First-principles data

With DFT (r2SCAN), we obtain for the (010) facet of In$_3$PAsSb in Imm2 (slab thickness = 8.9 Å) a mean NN distance of 2.621 Å, a film thickness t from the outermost nuclear positions of 7.231 Å and a shortest nearest-neighbor distance of 2.530 Å.

Calculations on neutral interstitial Hf (Hf$_{i}$) in monoclinic hafnium oxide in P2$_1$/c (24-atom simulation cell) with HSE06@PBE yield a computed maximum gap around the Fermi energy of 3.340 eV and a computed E$_{gap}$ (HOMO-LUMO) of 0.832 eV. In the lab, undoped HfO2 (monoclinic, P21/c) shows a band gap of 6.0 eV (approximate).

With DFT (PBEsol), we obtain for Ag2PbSnSe4 in I-4 a lattice constant a of 6.100 Å and a lattice parameter c of 12.70 Å.

With HSE06@PBE, we obtain for the (001) facet of rock-salt sodium fluoride in Fm$\bar{3}$m (slab thickness = 6.9 Å) a computed direct gap E$_g$,dir of 7.676 eV. Experimentally, bulk NaF (NaCl structure, Fm-3m) has a band gap of 11.6 eV.

Calculations on the (11-20) surface of InGaNAs in R3m (7.1 Å film) with DFT (LDA) yield a mean NN distance of 2.132 Å, a film thickness t from the outermost nuclear positions of 6.799 Å and a shortest nearest-neighbor distance of 1.897 Å.

With DFT (PBE), we obtain for a neutral Al vacancy (site 1 of 4) in Al4As3Sb in P3m1 (32-atom cell) a largest local magnetic moment (spin contribution) of 0.161 μB.

Calculations on a neutral Te-on-Se antisite (next to 4 Cd) in Cd3Hg2Se2Te3 in Cm (30-atom cell, from the pure elements) with DFT (PBEsol) yield a ΔE$_f$ of 0.31 eV.

With HSE03, we obtain for GeSc$_2$Te$_4$ in I$\bar{4}$m2 a computed direct gap E$_g$,dir of 0.694 eV.

Calculations on C substituting for B in WB4 in Immm (under +1.5% of biaxial strain in the (001) plane, 1 in 32) with DFT (PBEsol) yield a substitution energy E$_{sub}$ of 2.03 eV.

With PBE+D3(BJ), we obtain for In$_6$Se$_3$Te$_2$S in Cm a D$_{calc}$ of 5.434 g/cm^3, a mean NN distance of 2.657 Å, a lattice constant a of 7.112 Å, a unit cell dimension b of 12.31 Å, a lattice parameter c of 8.782 Å and an interaxial angle β in the conventional cell of 105.4 °.

With EAM (force field), we obtain for Ti$_4$FeCo$_3$ in Im$\bar{3}$m an atomic volume of 14.1 A^3/atom.

Calculations on the (11$\bar{2}$0) facet of AgCrTe$_2$ in R3m (slab thickness = 6.2 Å) with DFT (r2SCAN) yield a largest local magnetic moment (spin contribution) of 3.418 μB.

Calculations on the (10$\bar{1}$0) facet of hcp strontium (slab thickness = 7.2 Å) with DFT (PBEsol) yield a density of states N(E) averaged over approximately E$_F$ ± 0.2 eV of 1.401 states/eV per atom.

With PBE+D4, we obtain for the (0001) surface of Ga2Se3 in P6122 (16.0 Å film) an ionization energy of 5.77 eV.

Calculations on Ga$_4$AlP$_2$N$_3$ in Cm with SevenNet-0 (machine-learned potential) yield an E$_f$ of -0.29 eV per atom.

Calculations on In$_2$GaAs$_2$Sb in Imm2 with DFT (r2SCAN) yield an atomic volume of 28.5 A^3/atom.

Calculations on the (100) facet of KAg$_2$SbTe$_4$ in I$\bar{4}$2m (slab thickness = 14.6 Å) with RPBE (remark: doubtful: it includes the strain energy of another functional's geometry) yield a surface energy σ of 0.02 J m⁻².

Calculations on the (001) facet of rock-salt tin telluride (slab thickness = 12.6 Å) with PET-OMat-S (machine-learned potential) yield a surface energy σ of 0.11 J m⁻².

With DFT (PBE), we obtain for the (100) facet of MnNbO$_4$ in I$\bar{4}$m2 (slab thickness = 7.9 Å) a magnetic moment per atom of 0.67 Bohr magnetons per atom.

With MACE-MPA-0 (machine-learned potential), we obtain for ErTlSeTe in R3m an atomic volume of 32.0 A^3/atom.

With r2SCAN+D4, we obtain for a sheet of tetradymite-type Sb2SeTe2 in R-3m (2 layers) a computed direct gap E$_g$,dir of 0.619 eV. In experiments on bulk Sb2SeTe2 (R-3m), the band gap is 0.34 eV (296 K, optical transmission).

Calculations on the (001) facet of Ni$_3$Al$_4$ in C2/m (slab thickness = 13.6 Å) with DFT (LDA) (remark: doubtful) yield a density of states N(E) averaged over approximately E$_F$ ± 0.2 eV of 0.493 states/eV per atom.

With r2SCAN+D3(BJ), we obtain for 4H-cadmium iodide a computed direct gap E$_g$,dir of 2.794 eV. When CdI2 (P63mc) is measured, the smallest direct gap is 3.8 eV (at an unstated temperature, by optical reflectivity, on a single crystal).

Calculations on a sheet of Sn2Ge2TeSe3 with DFT (r2SCAN) (remark: doubtful: it includes the strain energy of another functional's geometry) yield an E$_f$ of -0.15 eV per atom.

With HSE03, we obtain for the (110) facet of rock-salt magnesium oxide (slab thickness = 4.5 Å) a computed direct gap E$_g$,dir of 2.326 eV. In experiments on bulk MgO (Fm-3m), the band gap is 7.6 eV.

Calculations on S-site I in Hf2SSeTe2 in #156 (1 out of 4) with optB88-vdW (remark: doubtful: it includes the strain energy of another functional's geometry) yield a substitution energy E$_{sub}$ of 0.63 eV.

With DFT (PBE), we obtain for Cd$_2$SSe in P3m1 a lattice constant a of 4.279 Å, a lattice parameter c of 6.987 Å, a D$_{calc}$ of 5.035 g/cm^3, a mean NN distance of 2.593 Å and a shortest nearest-neighbor distance of 2.565 Å.

Calculations on cubic perovskite cesium cadmium fluoride in Pm$\bar{3}$m with DFT (r2SCAN) yield a computed bandgap energy of 3.99 eV.

Calculations on CoNiBr4 in C2/m with DFT (LDA) yield a largest local magnetic moment (spin contribution) of 2.087 μB.

With DFT (PBEsol), we obtain for the (10$\bar{1}$0) facet of C14 TaCo$_2$ in P6$_3$/mmc (slab thickness = 4.1 Å) a density of states N(E) averaged over approximately E$_F$ ± 0.2 eV of 1.529 states/eV per atom.

Calculations on neutral Li in an interstitial position (Li$_{i}$) in Ga$_2$S$_2$Se in Cc (30-atom simulation cell) with DFT (PBEsol) yield a maximum displacement of a host atom from its unrelaxed position of 0.307 Å.

With rev-vdW-DF2, we obtain for a (100) film of TaW (about 11 Å thick, with Ru for the outermost W) a work function φ of 4.25 eV.